First-principles data

| Compound | Space group | System | measured | Method | Remark | Result |
|---|---|---|---|---|---|---|
| ordered Mg0.75Cd0.25F2 | Cmmm, #65 | (100)-plane biaxial strain: +1.5% | - | DFT-LDA | doubtful | direction-averaged hole mass m_h (harmonic mean) 1.551 m0 |
| TiNbAl6 | C2/m | - | - | PET-OMat-S (machine-learned potential) | - | formation enthalpy -0.41 eV/atom |
| SrY2Se4 | P2/m, #10 | - | - | DFT-LDA | doubtful: it includes the strain energy of another functional's geometry | formation enthalpy -1.95 eV/atom |
| A15 V3Co | - | +3% strain along [110], no Poisson relaxation | - | HSE06 hybrid DFT | - | calculated bandgap energy 0.00 eV |
| Sr2ZrPt3Sb4 | P-4m2 | - | - | HISS | - | calculated bandgap energy 0.00 eV |
| Ta2MoO8 | Cmm2, #35 | under +4.5% shear between [010] and [001] | - | r2SCAN meta-GGA | - | shortest O–neighbor distance in the first coordination shell 1.715 Å; longest center-to-vertex distance in the O coordination polyhedron 2.219 Å |
| Sn3Sb | I-42d, #122 | - | - | rMS-RPBEl | - | atomic volume 27.8 Å3/atom |
| Li2SnSTe2 | P3m1, #156 | - | - | MACE-MPA-0 (machine-learned potential) | - | formation enthalpy -0.60 eV/atom |
| Ga2Al2AsSb3 | Fmm2 | Aem2 order | - | GGA-PBEsol | - | atomic volume 27.3 Å3/atom |
| Mn3SeO8 | P2, #3 | - | - | GGA-PBEsol | not the ground state | maximum local spin moment 2.748 μB |
| MgCoPtIn | P4/mmm, #123 | - | - | vdW-DF-cx | - | DOS within ~0.4 eV of E_F 0.753 states/eV per atom |
| rhombohedral ZnIn2S4 | R3m | - | - | TM | doubtful: it includes the strain energy of another functional's geometry | formation enthalpy -0.63 eV/atom |
| SnZrSe4 | C2/m | - | - | rev-vdW-DF2 | - | formation enthalpy -0.79 eV/atom |
| Rh4NiCu | P3m1 | - | - | r2SCAN meta-GGA | - | atomic volume 13.2 Å3/atom |
| C14H10Cl4FeO2S7 | P-1, #2 | - | - | HSE06+D3(BJ) | - | maximum local spin moment 4.006 μB |
| ordered GaTe0.5Se0.5 | Ima2, #46 | (001)-plane biaxial strain: -1.5% | GaTe0.5Se0.5 (alloy, monoclinic, C2/m): band gap 1.8 eV (nanostructure, photoluminescence) | HSE06 hybrid DFT | - | calculated E_g (direct) 0.511 eV; energy relative to the unstrained structure 2.372 meV per atom; avg. in-plane stress (+ = tension) -0.886 GPa |